Simulation summary

| Crystal | Symmetry | Case | Functional | Remark | net spin moment [μ_B/atom] | measured |
|---|---|---|---|---|---|---|
| MnAl | P4/mmm | (101) surface, 10.7 Å film | HSE06 | - | 1.7 | - |
| GaPrMg | P6̄2m, #189 | - | PBEsol | - | 0.7 | - |
| V₂TaHfS₈ | P2/m, #10 | 2D form, layer count 1 | LDA | - | 0.2 | - |
| Sn₂VNb₄(101̄1) surface | R3̄m, #166 | film 8.0 angstroms in thickness | HSE06 | - | 0.1 | - |
| Fe10CoNi | P-1 | - | r2SCAN | - | 2.5 | - |
| Al₂EuGe₂ | P3̄m1, #164 | - | PBEsol | - | 1.4 | saturation moment per atom 1.4 μB (trigonal CaAl2Si2-type, single crystal, 2 K, isothermal magnetization) |
| Cr₂Sc₂CSi₂(100) surface | C2/m, #12 | film 4.2 angstroms in thickness | PBEsol | - | 0.8 | - |
| PdZn₃Pu₂ | R3̄m, #166 | - | LDA | not the ground state | 1.8 | - |
| Mn3Fe4 | I4/mmm | - | r2SCAN | - | 1.8 | - |
| Pt₂CoW(100) surface | I4/mmm, #139 | film 7.5 angstroms in thickness | r2SCAN | - | 0.4 | - |
| Fe₈N | - | (101)-cut slab, ~8 Å thick | BLYP | - | 2.0 | - |
| Ta₂CuO₆ | P1̄, #2 | - | SCAN0 | - | 0.1 | - |